Simulation summary

Compound, Space group, Case, Method, Result, observed
potassium nickel fluoride (K₂NiF₄), "I4/mmm, no. 139", -, MACE-MPA-0 (machine-learned potential), volume per atom 16 A^3/atom, volume = 15.06 Å³/atom (diffraction)
ordered Mg₀.₅Zn₀.₅Cl₂, -, 2D sheet, hybrid DFT (HSE06), theoretical Eg 5.9 eV, -
GeSi₂C₃, "P3m1, no. 156", -, DFT (PBE), ΔEf 0.0 eV per atom, -
strontium cobalt tungsten sulfide (Sr₂CoWS₆), "Fm-3m, no. 225", under 8 GPa, DFT-LDA, total magnetic moment per atom 0.1 μB per atom, -